Computed values

Task: estimate the r2SCAN meta-GGA result for ordered Al$_{0.5}$Ga$_{0.5}$ (R$\bar{3}$m, No. 166) ((0001) biaxial strain, ε = -1.5%).
Answer: lattice constant a 2.886 Å and longest distance from Ga to its first shell of neighbours 2.886 Å

Q: What does vdW-DF3-opt1 give for HgZn$_2$P$_6$F$_6$ (C2/m, No. 12)?
A: The volume is 15.7 Å³ per atom.

Task: estimate the r2SCAN meta-GGA result for cadmium mercury telluride (CdHg$_2$Te$_3$) (P$\bar{3}$m1, No. 164).
Answer: lattice constant a 4.308 Å, lattice constant c 10.55 Å, density 8.776 g/cm³ and mean distance to the nearest neighbour 3.031 Å

Task: estimate the DFT (PBEsol) result for cerium copper hafnium nitride (CeCuHf$_2$N$_4$) (Cmcm, No. 63) ((001) biaxial strain, ε = +2.4%).
Answer: lattice constant a 3.316 Å, lattice constant b 11.01 Å, lattice constant c 10.85 Å, density 10.34 g/cm³, mean distance to the nearest neighbour 2.091 Å and shortest distance from Hf to its first shell of neighbours 2.097 Å

Q: What does PBEsol+SOC give for NiCN$_2$ (P6$_3$/mmc, No. 194) (remark: not the ground state; doubtful)?
A: The density of states within about 0.2 eV of the Fermi level is 0.357 states/eV per atom.

Q: What does r2SCAN meta-GGA give for niobium boride (Nb$_5$B$_6$) (Cmmm, No. 65) (uniaxial [010] strain of +1%)?
A: The theoretical band gap is 0.00 eV.

Q: What does HSE06 hybrid DFT give for Pt$_7$Ni intermetallic (Fm$\bar{3}$m, No. 225) (FM ordering)?
A: The density of states within about 0.4 eV of the Fermi level is 0.736 states/eV per atom, the spin polarisation near the Fermi level is -52.03 % and the largest spin moment on one atom is 1.300 μB.

Q: What does DFT (PBEsol) give for CaInSn (P63/mmc)?
A: The formation energy is -0.46 eV per atom.

In the lab, unstrained OsK2Br6 (Fm-3m) shows a volume of 30.35 Å³/atom (diffraction).
Q: What does MACE-MPA-0 (machine-learned potential) give for cubic OsK$_2$Br$_6$ (uniaxial [111] strain of -2%)?
A: The volume is 33.4 Å³ per atom.

Task: estimate the OFR2 result for C$_3$H$_3$BrO$_2$ (Cmc2$_1$, No. 36) (remark: doubtful).
Answer: electron effective mass 4.99 electron masses

Task: estimate the rev-vdW-DF2 result for magnesium germanide (MgGe$_2$) (P4$_2$/mnm, No. 136).
Answer: density of states within about 0.2 eV of the Fermi level 0.544 states/eV per atom

Q: What does DFT (PBEsol) give for rubidium lithium iridium chloride (RbLiIrCl$_6$) (P$\bar{3}$1c, No. 163)?
A: The density of states within about 0.4 eV of the Fermi level is 0.627 states/eV per atom, the spin polarisation near the Fermi level is -32.41 %, the largest spin moment on one atom is 0.568 μB and the energy relative to the P312 order is -0.309 meV/atom.

Task: estimate the r2SCAN meta-GGA result for MgLaPS (R$\bar{3}$m, No. 166).
Answer: shear modulus (Hill average) 28.25 GPa, Young's modulus (Hill average) 73.73 GPa, elastic constant C11 99.80 GPa, elastic constant C12 55.00 GPa and elastic constant C13 44.19 GPa

Task: estimate the HSE06 hybrid DFT result for potassium iridium sulfide (KIrS$_2$) (P6$_3$/mmc, No. 194).
Answer: elastic constant C13 40.73 GPa, elastic constant C33 92.69 GPa, elastic constant C44 31.02 GPa, Poisson's ratio (Hill average) 0.268, longitudinal speed of sound in a polycrystal 4.667 km/s and transverse speed of sound in a polycrystal 2.627 km/s

Task: estimate the r2SCAN meta-GGA result for Al$_3$SiCP$_2$N (P1, No. 1).
Answer: formation energy -0.52 eV per atom

Q: What does DFT (PBEsol) give for Pd4NiCuSn2 (Pmmm)?
A: The elastic Debye temperature is 319.3 K.